DFT results

With r2SCAN, we obtain for monoclinic Sc₆Se₂TeS₃ (space group C2, monoclinic) a calculated density of 4.512 g/cm3, an average nearest-neighbor distance of 2.587 Å, a lattice parameter a of 6.600 Å, a lattice parameter b of 11.57 Å, a lattice constant c of 6.657 Å and a conventional unit cell angle β of 109.4 deg.
With HSE06, we obtain for triclinic K₃ScH₄F₂ (space group P1̄, triclinic) a calculated density of 1.868 g/cm3, an average nearest-neighbor distance of 2.204 Å, a lattice parameter a of 6.218 Å, a lattice parameter b of 6.290 Å, a lattice constant c of 6.365 Å and an average distance from F to the nearest atom of 2.002 Å.
With r2SCAN, we obtain for monoclinic Ge₂Sb₃O₁₀ (space group C2/m, monoclinic) a calculated density of 6.207 g/cm3, an average nearest-neighbor distance of 1.943 Å, a lattice parameter a of 5.313 Å, a lattice parameter b of 13.97 Å, a lattice constant c of 4.871 Å and a conventional unit cell angle β of 97.25 deg.
With r2SCAN, we obtain for monoclinic InFeTa₂O₈ (space group Cm, monoclinic) a calculated density of 6.723 g/cm3, an average nearest-neighbor distance of 1.929 Å, a lattice parameter a of 12.94 Å, a lattice parameter b of 3.872 Å, a lattice constant c of 6.820 Å and a conventional unit cell angle β of 107.3 deg.
Calculations on hexagonal Ca₃Au₃PSb₂ (space group P6̄2m, hexagonal) with r2SCAN yield a calculated density of 7.948 g/cm3, an average nearest-neighbor distance of 2.828 Å, a lattice parameter a of 7.315 Å, a lattice constant c of 4.443 Å and a mean Au–neighbor distance (12 nearest neighbors) of 3.155 Å.
Calculations on monoclinic ZnGa₂Se₃Te (space group C2, monoclinic) with HSE06 yield a calculated density of 5.182 g/cm3, an average nearest-neighbor distance of 2.465 Å, a lattice parameter a of 7.994 Å, a lattice parameter b of 11.18 Å, a lattice constant c of 8.166 Å and a conventional unit cell angle β of 90.30 deg.
Calculations on Ta6PdRhPt4 (space group I4/mmm) with r2SCAN yield a calculated density of 17.93 g/cm3, an average nearest-neighbor distance of 2.806 Å, a lattice parameter a of 3.969 Å, a lattice constant c of 24.41 Å, a mean Rh–neighbor distance (12 nearest neighbors) of 2.810 Å and a mean Pd–neighbor distance (12 nearest neighbors) of 2.810 Å.
With HSE06, we obtain for AlSiO3 (space group P-31m) a calculated density of 3.192 g/cm3, an average nearest-neighbor distance of 1.706 Å, a lattice parameter a of 4.709 Å, a lattice constant c of 5.583 Å and a mean Si–neighbor distance (3 nearest neighbors) of 1.659 Å.
Calculations on triclinic Mg₂Cd₄TeSe₅ (space group P1, triclinic) with HSE06 yield a calculated density of 4.849 g/cm3, an average nearest-neighbor distance of 2.619 Å, a lattice parameter a of 7.526 Å, a lattice parameter b of 7.530 Å, a lattice constant c of 7.545 Å and a mean Te–neighbor distance (4 nearest neighbors) of 2.785 Å.
With r2SCAN, we obtain for tetragonal Ca₄Au₆In₂AlGa₇ (space group I4̄2m, tetragonal) a calculated density of 8.356 g/cm3, an average nearest-neighbor distance of 2.715 Å, a lattice parameter a of 6.074 Å, a lattice constant c of 22.48 Å, a mean Ga–neighbor distance (4 nearest neighbors) of 2.637 Å and a mean Al–neighbor distance (4 nearest neighbors) of 2.573 Å.
Calculations on monoclinic Ag₄SiGeS₆ (space group P2₁, monoclinic) with r2SCAN yield a calculated density of 4.601 g/cm3, an average nearest-neighbor distance of 2.284 Å, a lattice parameter a of 6.659 Å, a lattice parameter b of 6.681 Å, a lattice constant c of 11.76 Å and a conventional unit cell angle β of 91.88 deg.
With HSE06, we obtain for cubic MgS (space group I4̄3m, cubic) a calculated density of 1.645 g/cm3, an average nearest-neighbor distance of 2.386 Å, a lattice parameter a of 7.693 Å and a mean S–neighbor distance (4 nearest neighbors) of 2.452 Å. Experimentally, MgS (cubic, Fm-3m) has a density of 2.68 g/cm³ (theoretical density).
Calculations on monoclinic Li₂MgCd₃Sc₂Te₈ (space group C2, monoclinic) with PBEsol yield a calculated density of 4.637 g/cm3, an average nearest-neighbor distance of 2.764 Å, a lattice parameter a of 9.127 Å, a lattice parameter b of 12.78 Å, a lattice constant c of 9.129 Å and a conventional unit cell angle β of 90.00 deg.
Calculations on tetragonal CdHgS₂ (space group P4/mmm, tetragonal) with r2SCAN yield a calculated density of 7.537 g/cm3, an average nearest-neighbor distance of 2.747 Å, a mean Cd–neighbor distance (6 nearest neighbors) of 2.749 Å and a mean Hg–neighbor distance (6 nearest neighbors) of 2.749 Å.
Calculations on tetragonal Ta₂Co₃Ni₃Al₄ (space group I4/mmm, tetragonal) with r2SCAN yield a calculated density of 9.270 g/cm3, an average nearest-neighbor distance of 2.470 Å, a lattice parameter a of 3.959 Å, a lattice constant c of 18.81 Å, a mean Co–neighbor distance (8 nearest neighbors) of 2.527 Å and a mean Ni–neighbor distance (8 nearest neighbors) of 2.530 Å.
Calculations on Lu3Sc3In2O (space group Fmm2) with r2SCAN yield a calculated density of 7.719 g/cm3, an average nearest-neighbor distance of 2.491 Å, a lattice parameter a of 9.174 Å, a lattice parameter b of 9.231 Å, a lattice constant c of 9.200 Å and an average distance from Sc to the nearest atom of 2.224 Å.
With HSE06, we obtain for Be2Zn4TeSe5 (space group Cm) a calculated density of 5.032 g/cm3, an average nearest-neighbor distance of 2.384 Å, a lattice parameter a of 20.67 Å, a lattice parameter b of 3.960 Å, a lattice constant c of 6.852 Å and a conventional unit cell angle β of 109.3 deg.
Calculations on LiGaSe2 (space group I-42d) with HSE06 yield a calculated density of 4.173 g/cm3, an average nearest-neighbor distance of 2.448 Å, a lattice parameter a of 5.860 Å, a lattice constant c of 10.88 Å and a mean Se–neighbor distance (4 nearest neighbors) of 2.479 Å. Measurements on it find a = 5.863, c = 10.732 Å (single crystal, 296 K, single-crystal X-ray diffraction). Measurements on LiGaSe2 (Pna21) find a density of 4.24 g/cm³ (single crystal, calculated from X-ray cell).
Calculations on orthorhombic Co₃Ni₃Cu₁₀ (space group Cmmm, orthorhombic) with r2SCAN yield a calculated density of 9.076 g/cm3, an average nearest-neighbor distance of 2.494 Å, a lattice parameter a of 7.202 Å, a lattice parameter b of 10.05 Å, a lattice constant c of 4.997 Å and a mean Ni–neighbor distance (12 nearest neighbors) of 2.516 Å.
With r2SCAN, we obtain for Zr3CrO (space group Cmcm) a calculated density of 6.915 g/cm3, an average nearest-neighbor distance of 2.372 Å, a lattice parameter a of 3.353 Å, a lattice parameter b of 11.29 Å, a lattice constant c of 8.671 Å and a mean Cr–neighbor distance (8 nearest neighbors) of 2.742 Å.
With PBEsol, we obtain for rhombohedral CsRbInBiI₆ (space group R3, rhombohedral) a calculated density of 4.612 g/cm3, an average nearest-neighbor distance of 3.230 Å, a lattice parameter a of 8.696 Å, a lattice constant c of 21.50 Å, a mean Cs–neighbor distance (6 nearest neighbors) of 3.947 Å and a mean Rb–neighbor distance (6 nearest neighbors) of 3.770 Å.
With r2SCAN, we obtain for Ag5Au3CuSn2 (space group Cm) a calculated density of 11.47 g/cm3, an average nearest-neighbor distance of 2.727 Å, a lattice parameter a of 14.53 Å, a lattice parameter b of 4.420 Å, a lattice constant c of 6.457 Å and a conventional unit cell angle β of 90.64 deg.
Calculations on YScAl2 (space group P4/mmm) with r2SCAN yield a calculated density of 3.654 g/cm3, an average nearest-neighbor distance of 3.027 Å, a mean Y–neighbor distance (8 nearest neighbors) of 3.027 Å and a mean Sc–neighbor distance (8 nearest neighbors) of 3.027 Å.
With r2SCAN, we obtain for KNaLi2Ti2Cr2Se8 (space group C2/m) a calculated density of 4.489 g/cm3, an average nearest-neighbor distance of 2.656 Å, a lattice parameter a of 13.12 Å, a lattice parameter b of 7.562 Å, a lattice constant c of 8.053 Å and a conventional unit cell angle β of 122.8 deg.